Calculated properties

MnCo3Si4 in R3 / r2SCAN / ρ 6.62 g/cm3 / decomposition energy (negative if stable) 32 meV atom⁻¹ / crystal binding energy relative to isolated atoms 4.93 eV atom⁻¹ / N(EF) 0.07 per eV per atom
AsDy15O24 in P1, (1-31) slab / r2SCAN / surface energy per unit area 1.05 J/m²
Co2Pd in I4/mmm / r2SCAN / B0 189 GPa
PdPtTe3 in P21/m / r²SCAN+rVV10 / ρ 9.52 g/cm3 / decomposition energy (negative if stable) 43 meV atom⁻¹ / crystal binding energy relative to isolated atoms 3.98 eV atom⁻¹ / N(EF) 0.41 per eV per atom
FeNi6Al intermetallic in P4/mmm / r2SCAN / maximum local magnetic moment 3.20 μB / saturation magnetization 0.85 T / absolute spin polarisation at the Fermi level 48 % / ferromagnetic stabilization energy relative to the lowest competing magnetic order 25 meV per magnetic atom
Zr8Rh4PdCu3Sn8 in P-4 / r2SCAN / mean formation energy of a set of vacancies 2.60 eV
cesium yttrium telluride CsY2Te3 in P-6m2, (0001) slab / r²SCAN+rVV10 / workfunction 1.79 eV
C6Cs2HgN6Ru in Fm-3m, (111) slab / r2SCAN / VBM depth below vacuum 5.39 eV
Li2LaAlO4 in I-42m / an estimate of Ce³⁺'s light (r²SCAN+U ΔSCF and a learned potential's force constants) / estimated Stokes shift of the Ce³⁺ emission 0.19 eV / estimated bandwidth of each component of the Ce³⁺ emission doublet at 300 K 183 meV
Ba4Sr12LaAsS16 in I4/m / HSE06 / computed energy band gap 1.64 eV
calcium cadmium selenide Ca3CdSe4 in Pm-3m / DD-r²SCANH with spin-orbit coupling / excess of the smallest direct bandgap over the fundamental bandgap at the DD-r2SCANH level 0.03 eV
thortveitite (scandium disilicate) in C2/m / r2SCAN / total magnetic moment per atom 0.00 μB per atom